Simulation summary

DD-r²SCANH gives zinc diphosphide [I4122] a calculated minimum vertical band gap of 2.719 eV. In experiments on ZnP2 (P41212), the smallest direct gap is 2.46 eV (optical spectra).